Calculations on Hg4S3Se (space group Pm) with GGA-PBEsol yield a computed band gap of 0.0 eV. Calculations on the (001) facet of Au6Ag5Ge (space group Immm) (film thickness 6.1 Å) with GGA-PBEsol yield a computed band gap of 0.0 eV. Calculations on LiYPtGe (space group F-43m) with ωB97X yield a computed band gap of 4.6 eV. Calculations on the (11-20) facet of Sc2SeS (space group R3m) (film thickness 7.3 Å) with HSE06 yield a computed band gap of 0.0 eV. With HSE06, we obtain for the (100) surface of CsAgBr2 (space group P4/nmm) (10.4 Å film) a computed band gap of 3.4 eV. With MS2, we obtain for Al6AsP5 (space group R3) a computed band gap of 2.3 eV. Calculations on the (110) facet of L10 CoNi (film thickness 10.3 Å) with GGA-PBEsol yield a computed band gap of 0.0 eV. With rev-vdW-DF2, we obtain for a 2D form of AgPbI3 (space group Cmc21) (layer count 2) a computed band gap of 2.2 eV. With HSE06, we obtain for the (110) surface of La2RhPdGe4 (space group Amm2) (7.7 Å film) a computed band gap of 0.0 eV. Calculations on the (001) facet of Ni5GeAs2 (space group Immm) (film thickness 11.2 Å) with HSE06 yield a computed band gap of 0.0 eV. With r²SCAN, we obtain for the (100) facet of MoCo2Ni (space group I-4m2) (film thickness 5.3 Å) a computed band gap of 0.0 eV. With HSE06, we obtain for Cd2STe (space group Pmn21) a computed band gap of 1.2 eV. With HSE06, we obtain for the (11-20) facet of RbIrTe2 (space group R-3m) (film thickness 8.2 Å) a computed band gap of 0.8 eV. With HSE06, we obtain for Zr2Ta3Si4 (space group P21/c) a computed band gap of 0.0 eV. With HSE12, we obtain for Ti5In2Bi (space group Fmmm) a computed band gap of 0.0 eV. With HSE06, we obtain for the (10-10) surface of La2Cu3Si (space group P63/mmc) (4.8 Å film) a computed band gap of 0.0 eV. Calculations on the (100) facet of Ru2Co3 (space group C2/m) (film thickness 10.9 Å) with mBEEF yield a computed band gap of 0.0 eV. With HSE06, we obtain for Sr3RuSb2O6 (space group P-3m1) a computed band gap of 0.0 eV. With HSEsol, we obtain for a sheet of CuP2BiSe6 (space group R-3) (2 layers) a computed band gap of 2.2 eV. In the lab, bulk CuP2BiSe6 (P-31c) shows a band gap of 1.2 eV (powder, 295 K, diffuse reflectance). With HSE12, we obtain for Pb2SeTe (space group P2/m) a computed band gap of 1.0 eV. Measurements on PbSe0.5Te0.5 (alloy, Fm-3m) find a band gap of 0.3 eV (300 K, optical gap). Calculations on the (110) facet of antifluorite Mg2C (film thickness 11.5 Å) with HISS yield a computed band gap of 1.5 eV. With HISS, we obtain for Li2CuAgO4 (space group Pmm2) (remark: doubtful) a computed band gap of 0.3 eV. Calculations on the (10-10) facet of Hf6PtTe2 (space group P-62m) (film thickness 13.2 Å) with r²SCAN yield a computed band gap of 0.0 eV. Calculations on the (0001) facet of SrHg3 (space group P63/mmc) (film thickness 10.2 Å) with v2-sregTM yield a computed band gap of 0.0 eV.